Calculated properties

ordered SnS1.25Se0.75 (Cm, No. 8), -1.5% biaxial strain in the (001) plane | PBEsol | cell volume per atom 23.8 Å^3/atom
In4AsN3 (P-43m, No. 215), -1.5% uniaxial strain along [001] | PBE | cell volume per atom 18.8 Å^3/atom
ordered InP0.5Sb0.5 (R3m, No. 160), +1.2% uniaxial strain along [1-100] | SevenNet-l3i5 (machine-learned potential) | cell volume per atom 31.8 Å^3/atom
Gd2Ru7Tl2In14 (Cmmm, No. 65) | PBE+U | cell volume per atom 22.2 Å^3/atom
tetragonal barium titanate, -0.8% biaxial strain in the (110) plane | PET-OMat-S+D3(BJ) (machine-learned potential) | cell volume per atom 12.9 Å^3/atom [expt.: unstrained BaTiO3 (P4mm): volume 12.86 Å³/atom (diffraction)]
TaNbMo2Co8 (P3m1, No. 156), +2% uniaxial strain along [1-100] | PBEsol | cell volume per atom 12.0 Å^3/atom
VGe2 (I4/mmm), at 3 GPa | PW91 | cell volume per atom 14.6 Å^3/atom
In6Te (R-3m, No. 166) | PBEsol | cell volume per atom 35.3 Å^3/atom
Pb3Zr2TiO9 (Amm2, No. 38) | PBE | cell volume per atom 14.2 Å^3/atom
HfSnO4 (Pmma, No. 51), -4.5% biaxial strain in the (100) plane | r2SCAN | cell volume per atom 19.1 Å^3/atom
germylene (P43212, No. 96) | rev-vdW-DF2 | cell volume per atom 12.8 Å^3/atom
ZrSn3Se5Te3 (P3m1, No. 156) | LDA | cell volume per atom 27.0 Å^3/atom